With DFT (PBE), we obtain for the hafnium tungsten nitride HfWN₂ (space group P-6m2) an enthalpy of formation of -0.8 eV per atom.

With RPBE, we obtain for wurtzite BeTe (remark: doubtful: it includes the strain energy of another functional's geometry) a total energy per atom referenced to the zinc-blende (B3) structure of 7.86 meV per atom.

Calculations on the yttrium silver zinc phosphide YAgZnP₂ (space group P3m1) with DFT-LDA yield a V/N of 18 Å^3/atom.

Calculations on Li1 S2 Sb1 (space group P4/mmm) with DFT (PBEsol) (remark: doubtful) yield an E − E(P-3m1) of -22.64 meV per atom.

With DFT (PBEsol), we obtain for the potassium tantalum niobium oxide K₂TaNbO₆ (space group Amm2) (+1.5% (001) biaxial strain) a V/N of 13 Å^3/atom.

With DFT (PBE), we obtain for FePtNi2 (space group P3m1) a total magnetic moment per atom of 1.1 μB per atom.

Calculations on the gallium aluminum arsenide Ga₄AlAs₅ (space group I-4m2) with rSCAN (remark: doubtful: it includes the strain energy of another functional's geometry) yield an enthalpy of formation of -0.5 eV per atom.

With DFT-LDA, we obtain for Ge1 Hf1 O4 (space group Pnc2) (remark: doubtful: it relaxed to a cell whose proportions differ from the given one's by over 8%) an enthalpy of formation of -2.9 eV per atom.

Calculations on hexagonal VB₂ with DFT (r2SCAN) yield a V/N of 8 Å^3/atom. In experiments on it, the volume is 7.93 Å³/atom (295 K, diffraction).

Calculations on the zirconium nitride ZrN (space group P6₃/mmc) with PET-OMAD-S (machine-learned potential) yield an enthalpy of formation of -1.9 eV per atom. Experiment gives ZrN (Fm-3m) a formation enthalpy of -365.3 kJ/mol (298 K, NIST-JANAF thermochemical tables).

With DFT (PBEsol), we obtain for the tungsten molybdenum nitride WMoN₂ (space group P-3m1) ((0001) plane strained biaxially by +2%, remaining dimensions unchanged) a theoretical Eg of 0.0 eV.

Calculations on Ga2Al3As5 (space group R3m) with r2SCAN+D3(BJ) yield a directionally averaged hole effective mass (harmonic mean) of 0.203 mₑ.

With DFT-LDA, we obtain for Ge1 O8 Si3 (space group C2/m) a V/N of 8 Å^3/atom.

Calculations on the molybdenum iridium silicide MoIrSi (space group F-43m) with MACE-MPA-0 (machine-learned potential) yield a lowest optical-branch frequency at the BZ center (negative for an imaginary mode) of 224.7 cm⁻¹.

Calculations on SnGeSeTe (space group Pmm2) (+1.5% biaxial strain in the (001) plane, other dimensions held) with DFT (PBEsol) (remark: without LO-TO splitting) yield a highest phonon wavenumber at q = 0 (without LO–TO splitting) of 156 cm⁻¹.

With DFT (PBEsol), we obtain for MoPt (space group P-6m2) (-2% biaxial strain in the (0001) plane) a lowest optical-branch frequency at the BZ center (negative for an imaginary mode) of 147.7 cm⁻¹.